Calculations on AgVF7 (Imma) with a study of an altermagnet's splitting in HSE06 (with r2SCAN+U's k-mesh correction) (remark: from a coarse k-mesh) yield a mean altermagnetic splitting in HSE06 of 0.043 eV.

With PBE, we obtain for TlFeF4 (Ama2) a largest atomic moment of 3.70 μB, a magnetisation of 0.00 T and a lead of parallel spins over the best other order of -79 meV per magnetic atom.

With DD-r2SCANH with spin-orbit coupling, we obtain for RbGaS2 (C2/c) a calculated band gap of 5.36 eV.

With PBE, we obtain for antiperovskite La3InN (Pm-3m) a net magnetic moment of 0.00 μB per atom.

With r²SCAN, we obtain for CuMo6S8 (R-3) a formation energy of -0.74 eV per atom.

With r2SCAN+U, we obtain for Fe3CrO6 (R32) a volume of 10.0 Å³ per atom.

Experimentally, YCu (Pm-3m) has a formation enthalpy of -39 kJ/mol. With r²SCAN, we obtain for B27 YCu a formation energy of -0.24 eV per atom.

Calculations on CsCaCo2O6 (Fm-3m) with r²SCAN yield a formation energy of -1.24 eV per atom.

With r²SCAN, we obtain for NaCa2Cd (Fm-3m) a calculated band gap of 0.00 eV.

With r²SCAN, we obtain for Ba3SrO4 (Pm-3m) a volume of 20.4 Å³ per atom.

With r²SCAN, we obtain for UNiSi (Pnma) a formation energy of -0.55 eV per atom.

With r²SCAN, we obtain for LiMn2Ge (F-43m) a volume of 13.6 Å³ per atom.

With r²SCAN, we obtain for Cs2Pd3TlS2 (P-3m1) a net magnetic moment of 0.00 μB per atom.

Experimentally, KY2CuS4 (Cmcm) has a volume of 22.50 Å³/atom (diffraction). With r2SCAN+rVV10, we obtain for KY2CuS4 (Cmcm) a volume of 22.4 Å³ per atom.

Calculations on HgPdV2S4 (C2/m) (double counting: fixed, kelvin: 600) with PBEsol+DMFT at 600 K with a fixed double counting yield a magnetic ions' share of the states at the poorer edge of the gap by DMFT, taken as 0 if there is no gap or a wide band sets it of 0.0 %.

With r²SCAN, we obtain for LiCa2Ge (Fm-3m) a formation energy of -0.45 eV per atom.

With r²SCAN, we obtain for Mn2CoSb (Cmcm) a volume of 15.8 Å³ per atom.

Calculations on K4PdSn4 (I-4) with HSE06 yield a calculated band gap of 0.79 eV.

With HSE06, we obtain for LaPtP (P6_3/mmc) a net magnetic moment of 0.00 μB per atom.

Calculations on cubic perovskite CsHgF3 (Pm-3m) with r2SCAN+rVV10 yield a formation energy of -2.25 eV per atom.

With PBEsol+DMFT at 600 K with J = 0.78 eV and a fixed double counting, we obtain for Co2Ni3Be (P4/mmm) (j: 0.78, double counting: fixed, kelvin: 600) a magnetic ions' share of the states at the poorer edge of the gap by DMFT, taken as 0 if there is no gap or a wide band sets it of 0.0 %.

Calculations on Cs2KInP2 (Ibam) with r²SCAN yield a volume of 34.8 Å³ per atom.

With r2SCAN+U+rVV10, we obtain for V2OCl6 (C2/m) a formation energy of -1.45 eV per atom.

Calculations on LiCuTiBr6 (P1) with r2SCAN+rVV10 yield a density of 4.41 g/cm³, an energy above competing phases of 6 meV/atom and a cohesive energy of 3.37 eV/atom.

With r2SCAN+rVV10, we obtain for Tl2MoSe4 (Pnma) a formation energy of -0.44 eV per atom.

Calculations on Y2Ti2O5S2 (I4/mmm) with r²SCAN yield a volume of 14.9 Å³ per atom.

Calculations on Dy3CdC (Pm-3m) with r2SCAN+rVV10 yield a density of Dy d states at the Fermi level of 0.72 per eV per Dy atom.

With r²SCAN, we obtain for SrIrSi (P4/nmm) a bulk modulus of 43 GPa.

Calculations on Magnéli phase V6O11 with r2SCANh yield a largest atomic moment of 1.40 μB, a magnetisation of 0.55 T and a lead of parallel spins over the best other order of 4 meV per magnetic atom.

Calculations on ThRu3B2 (P6/mmm) with r²SCAN yield a shear modulus of 110 GPa and a Young's modulus of 286 GPa.

With r2SCAN+U, we obtain for Ba2SrCoO4 (C2/c) a volume of 17.6 Å³ per atom.

Calculations on Cs2NaP7 (P1) with HSEsol yield a calculated band gap of 2.60 eV.